Calculated properties

Crystal	Symmetry	System	experimental value	Functional	Remark	Result
half-Heusler AlLiSi	-	-	-	r²SCAN	-	mass per unit volume 1.99 g/cm3; signed distance to the hull of all other phases (positive above) -102 meV/atom; E_coh per atom 3.53 eV/atom
Zn2SrN2	P-3m1	-	-	a calculation of effective masses (r2SCAN on HSE06's structure, without spin-orbit coupling)	-	hole effective mass in the lightest direction 0.63 m0; hole effective mass in the heaviest direction 1.42 m0; splitting between the top two valence bands at the VBM 0.00 eV; closest approach in energy of the next band to the lowest conduction band in the vicinity of the CBM 2.38 eV; smallest energy separation to the next band among states near the valence band maximum 0.00 eV; larger of the average electron and hole effective masses in r2SCAN 0.78 m0
Cu3K3As2	R-3m	temperature: 600, doping: 20	-	r2SCAN with spin-orbit coupling	-	electron m*_cond at n = 10²⁰ cm⁻³ and 600 K 0.47 m0; peak thermoelectric power factor (PF) for electrons at 600 K with a constant relaxation time of 10 fs 42.7 μW/(cm K²); maximum n-type power factor along the best axis at 600 K (τ = 10 fs) 53.5 μW/(cm K²); hole conductivity effective mass m*c (p = 10²⁰ cm⁻³, T = 600 K) 1.84 m0; peak thermoelectric power factor (PF) for holes at 600 K with a constant relaxation time of 10 fs 32.4 μW/(cm K²); peak thermoelectric power factor (PF) for holes along the most favourable axis at 600 K with a constant relaxation time of 10 fs 39.5 μW/(cm K²)
BeBaBP2	Pmc21	-	-	r²SCAN	-	mass per unit volume 3.24 g/cm3; signed distance to the hull of all other phases (positive above) 265 meV/atom; E_coh per atom 4.30 eV/atom; electronic DOS g(EF) 0.34 per eV per atom
sodium yttrium diphosphate (NaYP2O7)	P21	-	-	r²SCAN	-	volume 15 Å³ per atom
Sr3O4	C2/m	-	-	r²SCAN	without LO-TO splitting	ω_max(Γ) 989 cm^-1
lead monosulfide (PbS)	Immm	-	PbS (Fm-3m): volume = 25.91 Å³/atom (150 K, diffraction)	r²SCAN	-	volume 28 Å³ per atom
ScGa4N5	P3m1	-	-	r2SCAN+rVV10	-	magnetic moment 0.0 μB per atom